Computed values

BaHfS₄Sr (space group Cmmm, No. 65), ε_biax = +1% in the (001) plane; r²SCAN; theoretical smallest direct gap 1.101 eV
CoPd₂Rh₂ (space group I4/mmm, No. 139); MACE-MPA-0 (machine-learned potential); bulk modulus 202 GPa
ordered Hf₀.₅Zr₀.₅Cr₂ (space group P3̄m1, No. 164); HSE; theoretical band gap 0.00 eV
CoMn₂Ni₆ (space group C2/m, No. 12), lattice parameters set to CoPd₂Ni₆ values; GGA-PBEsol; mean distance to the nearest neighbour 2.491 Å; mean distance from the Mn site to its 12 nearest neighbours 2.541 Å
AgAuGa₄Pt₂ (space group Pm, No. 6), ε_biax = +2% in the (010) plane; vdW-DF3-opt2; theoretical band gap 0.00 eV
S₃SeVZr (space group Pm, No. 6), uniaxial [010] strain of -0.75%; rVV10; theoretical band gap 0.00 eV
AlGa₆Mg (space group P4/mmm, No. 123), at p = 10 GPa; MS2; volume 15.6 Å³ per atom
Bi₂CaSn₂ (space group R3̄m, No. 166); GGA-PBEsol; density of states within about 0.2 eV of the Fermi level 0.096 states/eV per atom; shear modulus (Hill average) 22.80 GPa; Young's modulus (Hill average) 57.38 GPa; elastic constant C11 77.08 GPa; elastic constant C12 24.26 GPa; elastic constant C13 28.45 GPa
Cd₄S₂SeTe (space group Pmm2, No. 25); GGA-PBEsol; theoretical band gap 0.42 eV
ordered YP₀.₂₅Sb₀.₇₅ (space group Cmmm, No. 65); MACE-MPA-0 (machine-learned potential); volume 28.1 Å³ per atom
B₄CCl₆O (space group R3m, No. 160); optB88-vdW; hole mass (harmonic mean over directions) 4.825 m_e
Br₂O₆Sr (space group C2/c, No. 15), lattice parameters set to BaO₆Br₂ values; GGA-PBEsol; bulk modulus 15 GPa
CdCuO₄Zn₂ (space group P2/m, No. 10), at p = 12 GPa; r²SCAN; volume 10.0 Å³ per atom
Cu₃S₃TeV (space group R3m, No. 160); OFR2; formation energy -0.59 eV per atom
Al₂CrIr₂NiTi₂ (space group P4̄m2, No. 115); r²SCAN (remark: doubtful); theoretical band gap 0.00 eV
MnNb₅Rh₄ (space group P4/mmm, No. 123); PET-OMat-S (machine-learned potential) (remark: without LO-TO splitting); highest zone-center phonon 221 cm⁻¹
Co₂V (space group Immm, No. 71); PET-OMat-S (machine-learned potential); formation energy -0.07 eV per atom
RbBrI6 (space group R-3m); r²SCAN (remark: doubtful); refractive index at 589 nm 2.474; extinction coefficient at 589 nm 0.707
AlCo₂Mo (space group Fm3̄m, No. 225), spin spiral with a rotation angle of 90°; GGA-PBEsol; magnetic moment 0.00 μB per atom
As₄W (space group C2/c, No. 15); r²SCAN; density 8.103 g/cm³; mean distance to the nearest neighbour 2.459 Å; lattice constant a 5.760 Å; lattice constant b 11.84 Å; lattice constant c 6.199 Å; β of the conventional cell 110.4 °
C₂N₄O₄S₃ (space group C2/c, No. 15); DD-r2SCANH; theoretical smallest direct gap 4.109 eV
Mo₂Ru₃W₃ (space group Pm, No. 6), at p = 10 GPa; MACE-MPA-0 (machine-learned potential); volume 14.7 Å³ per atom
HfSe₃ (hafnium triselenide) (space group P2₁/m, No. 11); r2SCAN+rVV10; theoretical band gap 0.57 eV; vs measured: band gap 1.02 eV
Cl₆CrMn₂ (space group C2/m, No. 12); HSE; largest spin moment on one atom 4.483 μB
CuAu-ordered copper indium sulfide (space group P4̄m2, No. 115), ε_biax = +0.8% in the (001) plane; r2SCAN+D3(BJ); theoretical band gap 0.33 eV; vs measured: unstrained CuInS2 (chalcopyrite, I-42d): band gap 1.53 eV
AgCa₂InTe₄ (space group P2/m, No. 10); r²SCAN; mean distance from the In site to its 6 nearest neighbours 3.037 Å
Ba₂Br₂MgS₂ (space group I4/mmm, No. 139), ε_biax = +1.2% in the (001) plane; LDA; volume 27.9 Å³ per atom
C₂SeSnZr₄ (space group P6̄m2, No. 187); r²SCAN; theoretical band gap 0.00 eV
BeCs₂Si (space group Cmcm, No. 63); HSE; theoretical smallest direct gap 1.204 eV; hole mass (harmonic mean over directions) 0.510 m_e
CsNa₂SSe₃Ta (space group Cm, No. 8); LDA (remark: doubtful: it includes the strain energy of another functional's geometry); formation energy -1.04 eV per atom
SnF₄ (tin(IV) fluoride) (space group C2/c, No. 15); HISS; theoretical smallest direct gap 6.679 eV
beta-Mn2V2O7 (space group C2/m), -1.6% biaxial strain in the (001) plane; HSE; lattice constant a 6.649 Å; lattice constant b 8.585 Å; lattice constant c 5.005 Å; density 3.864 g/cm³; mean distance to the nearest neighbour 1.770 Å; shortest distance from Mn to its first shell of neighbours 2.104 Å; vs measured: Mn2V2O7 (beta, monoclinic, C2/m): a = 6.713, b = 8.725, c = 4.969 Å (diffraction, on the paper's own axes); unstrained Mn2V2O7 (thortveitite type, C2/m): density 3.8 g/cm³ (X-ray)